DFT results

1. ordered Mg0.5Cd0.5Cl2, two-dimensional (2D) nanosheet, on the lattice of MgZnCl4: PBE calculated bandgap energy 4.25 eV
2. Cu2Ag2PF (space group P4mm), at 20 GPa: SevenNet-l3i5 (machine-learned potential) atomic volume 12.6 Å3/atom
3. zinc-blende BeS: PBE+U calculated Eg (direct) 5.606 eV
4. SnTiSi2O8 (space group Immm): MACE-MPA-0 (machine-learned potential) formation enthalpy -2.54 eV per atom
5. InCu2ScO4 (space group P-3m1), -1% biaxial strain in the (0001) plane: PBEsol E(ε) − E(0) 1.683 meV per atom, average in-plane stress (σxx + σyy)/2 (tensile > 0) -2.132 GPa
6. TaScO4 (space group Cmmm): PBE+U calculated bandgap energy 2.56 eV
7. NbRb3O8 (space group I-42m): HSE06@PBE calculated bandgap energy 5.10 eV
8. ordered ZnSe0.5Te0.5, two-dimensional (2D) nanosheet: PBEsol formation enthalpy -0.22 eV per atom
9. SnZrMg2O6 (space group Fm-3m): mBJ calculated bandgap energy 3.23 eV
10. WMoO6 (space group P4/n), -2.25% uniaxial strain along [100]: PET-OMat-S (machine-learned potential) E(ε) − E(0) 3.168 meV per atom, stress along the uniaxial loading direction (positive for tension) -3.237 GPa
11. Ni5Fe5Y2 (space group Amm2), +2% biaxial strain in the (001) plane: PBE atomic volume 14.5 Å3/atom
12. SnZrSe2Te2, two-dimensional (2D) nanosheet, +3% biaxial strain in its plane: PBEsol D(E) averaged from about 0.2 eV below to about 0.2 eV above EF 0.292 states/eV per atom, E(ε) − E(0) 15.35 meV per atom, mean normal membrane stress (tension positive) 1.764 N/m
13. ordered GaP0.5As0.5 (space group Cm), +1.6% uniaxial strain along [001], other dimensions held: GW (G₀W₀@PBEsol) calculated bandgap energy 1.56 eV [expt.: unstrained GaP0.5As0.5 (alloy, F-43m): band gap = 2.0 eV (300 K)]
14. ordered Si0.5Sn0.5 (space group Cm): r2SCAN average Sn-site bond length (4 nearest neighbors) 2.695 angstrom
15. ZrTiO4 (space group P-4m2): PBE lattice parameter along the a axis 3.516 angstrom, c-axis lattice parameter 5.273 angstrom, mass per unit volume 5.173 g cm⁻³, mean nearest-neighbour (NN) spacing 1.992 angstrom, shortest O–X distance (X in the first shell) 1.963 angstrom, distance from O to its farthest first-shell neighbor 2.021 angstrom [expt.: ZrTiO4 (orthorhombic, Pbcn): density = 5.15 g/cm³ (theoretical density from unit cell)]
16. ordered Ta0.5Nb0.5N (space group Imm2): MACE-MPA-0 (machine-learned potential) atomic volume 10.9 Å3/atom
17. Fe2CoPd (space group P4/mmm), -3.6% biaxial strain in the (001) plane: PBEsol magnetic moment 1.85 μB per atom
18. NiCo2FeB2 (space group Cm), +2% biaxial strain in the (010) plane: LDA DOS spin polarization near EF -43.65 %, largest on-site spin moment 1.784 Bohr magnetons
19. PbGe5C2 (space group P3m1): PBEsol (remark: doubtful: the k-mesh, or the interpolation on it, may be too coarse) D(E) averaged from about 0.2 eV below to about 0.2 eV above EF 0.239 states/eV per atom
20. Cs2AgBiBr6 (space group Fm-3m): PBEsol K0 27 GPa [expt.: bulk modulus = 27.3 GPa]
21. PtHfS4 (space group P2/m), +1% biaxial strain in the (100) plane: PET-OMAD-S+D3(BJ) (machine-learned potential) lowest zone-center optical phonon frequency (negative if imaginary) -70.94 cm⁻¹
22. alpha-quartz SiO2 (space group P3121), +1.5% biaxial strain in the (0001) plane, other dimensions held: HSE06+D3(BJ) calculated bandgap energy 7.35 eV [expt.: unstrained SiO2 (quartz, P3121): band gap = 9.0 eV (approximate)]
23. Sn2SSe (space group Amm2), on the lattice of Pb2SSe: rev-vdW-DF2 mean nearest-neighbour (NN) spacing 2.659 angstrom, average Sn-site bond length (5 nearest neighbors) 2.969 angstrom
24. MoVC (space group P3m1): PBE D(E) averaged from about 0.2 eV below to about 0.2 eV above EF 0.492 states/eV per atom, average Fermi velocity 4.552 10⁵ m/s